Cl5 Li2 Na3 in C2/m by PBE → shear modulus (Hill average) 15.13 GPa, Young's modulus (Hill average) 38.01 GPa, Poisson's ratio (Hill average) 0.256, longitudinal speed of sound in a polycrystal 4.700 km/s, transverse speed of sound in a polycrystal 2.692 km/s
B6 Ga1 P7 in R3m by MACE-MPA-0 (machine-learned potential) → lowest optical phonon at the zone centre (negative if imaginary) 65.81 cm⁻¹
Nb2TiVO8 in Cm, +0.75% uniaxial strain along [010] by PBEsol → net magnetic moment 0.2 μB/atom
Eu1 In1 Mg2 Pd3 in Pmmn by PBE+U → net magnetic moment 1.0 μB/atom
HfSi5C5Sn in P3m1 by PBEsol → lattice constant a 3.152 Å, lattice constant c 17.99 Å, density 5.338 g/cm³, mean distance to the nearest neighbour 1.966 Å, shortest distance from Si to its first shell of neighbours 1.841 Å, longest distance from Si to its first shell of neighbours 1.932 Å
NbSi2CGe2 in P3m1 by PBEsol → formation energy 0.2 eV/atom
tetragonal PbTiO₃ in P4mm, (001) plane strained biaxially by -2.4% by HSE06 → computed smallest direct gap 3.856 eV
Mg1 O6 Zn5 in Cm, +1.2% uniaxial deformation along [100] by rigid-ion Morse (force field) → energy relative to the unstrained cell 0.531 meV/atom, uniaxial stress, positive in tension 1.221 GPa
Ge2 Pb1 Si7 in R3m by GFN1-xTB (tight binding) → elastic constant C33 124.2 GPa, elastic constant C44 25.64 GPa
W in Im-3m by LDA → density of states within about 0.2 eV of the Fermi level 0.467 states/eV per atom, mean Fermi velocity 8.269 10⁵ m/s, shear modulus (Hill average) 159.9 GPa, Young's modulus (Hill average) 413.9 GPa, elastic constant C11 569.1 GPa, elastic constant C12 219.0 GPa; vs expt.: shear modulus 150 GPa (approximate), Young's modulus 387 GPa (bcc alpha-W, surface Brillouin spectroscopy), C11 522 GPa, C12 206 GPa (single crystal)
Cd1 Ga4 O8 Zn1 in F-43m, P = 5 GPa by HSE06@PBE → computed band gap 3.8 eV
Ge4 Ni3 Pt1 in Pm, +4.5% equibiaxial strain in (001), other strain components zero by PBE → density of states at the Fermi level 0.366 states/eV per atom, energy relative to the unstrained cell 50.89 meV/atom, mean in-plane stress, positive in tension 11.26 GPa
Mg3 Mn4 O7 in Immm by PBEsol → volume 10 Å³/atom
Ge3 N8 Si3 in Cc, (001) plane strained biaxially by +2% by HSE06@PBE → computed band gap 4.3 eV
LiAuCl2 in Amm2 by PBEsol → formation energy -0.8 eV/atom
S1 Se1 Zn2 in P-4m2 by HSE06 → computed smallest direct gap 2.305 eV
Al3 Co1 Cu1 Ni1 in Pm by PBE → computed band gap 0.0 eV
Mo1 O6 W1, ultrathin sheet, +1% in-plane biaxial strain by PBE → mean distance to the nearest neighbour 1.817 Å, height between the outermost atoms 6.417 Å, shortest distance from Mo to its first shell of neighbours 1.675 Å, longest distance from Mo to its first shell of neighbours 1.675 Å
Ge2 Mg1 O5 Zr1 in P3m1, (0001) plane strained biaxially by -0.75% by LDA → hole mass (harmonic mean over directions) 4.064 m_e
cinnabar (HgS) in P3221, -0.75% biaxial strain in the (10-10) plane by PBEsol+D3(BJ) (remark: doubtful) → mean electron effective mass 0.33 m_e; vs expt.: unstrained HgS (β, F-43m): electron mass 0.028 m_e
Cd1 Na2 Sb2 Sr1 in Pmc2₁ by PBEsol → density 4.713 g/cm³, mean distance to the nearest neighbour 3.069 Å, lattice constant a 4.747 Å, lattice constant b 9.080 Å, lattice constant c 8.003 Å, mean distance from the Na site to its first shell of neighbours 3.598 Å
In1 N4 Sc1 Y2 in R3m, [1-100]–[0001] shear strain: +1.5% by PBEsol → hole mass (harmonic mean over directions) 0.424 m_e, energy relative to the unstrained cell 0.879 meV/atom, shear stress 1.441 GPa
As2 In3 Sb1 in Imm2 by PBEsol → formation energy -0.1 eV/atom
Cd1 Te2 Zn1 in P-4m2, (110) plane strained biaxially by +1.2% by PBE → mean electron effective mass 0.07 m_e
ZrHfN2 in Pmmn by WC (remark: doubtful: it includes the strain energy of another functional's geometry) → formation energy -1.9 eV/atom
ZnCdSi2O6 in Cm, -1.5% biaxial strain in the (010) plane by PBEsol → longest distance from Zn to its first shell of neighbours 1.958 Å, strain normal to the (010) plane 1.013 %
Se3 Te5 V2 W2 in P3m1 by rev-vdW-DF2 → volume 23 Å³/atom
Hf2 O8 Ta1 W1 in Cmmm by PET-OMat-S (machine-learned potential) → bulk modulus 213 GPa
WMo2Si6 in C222, -4.5% biaxial strain in the (001) plane by PET-MAD-S 1.6 (machine-learned potential) → energy relative to the unstrained cell 78.28 meV/atom, mean in-plane stress, positive in tension -24.18 GPa
51R-SiC in R3m, (0001) plane strained biaxially by +1.5% by MACE-MPA-0 (machine-learned potential) → volume 11 Å³/atom; vs expt.: unstrained SiC (51-layer polytype, R3m): volume 10.34 Å³/atom (diffraction)
Pt3Zn3Sn2 in Pmm2 by PET-OMAD-S (machine-learned potential) → volume 17 Å³/atom
Bi2 Sn1 Te4 in I-4m2, +0.5% uniaxial deformation along [001] by PBE → lattice constant a 6.321 Å, lattice constant c 12.64 Å, density 6.886 g/cm³, mean distance to the nearest neighbour 3.153 Å, shortest distance from Bi to its first shell of neighbours 3.151 Å, longest distance from Bi to its first shell of neighbours 3.161 Å; vs expt.: unstrained Bi2 Sn1 Te4 (trigonal, R-3m): density 7.49 g/cm³ (calculated from lattice parameters)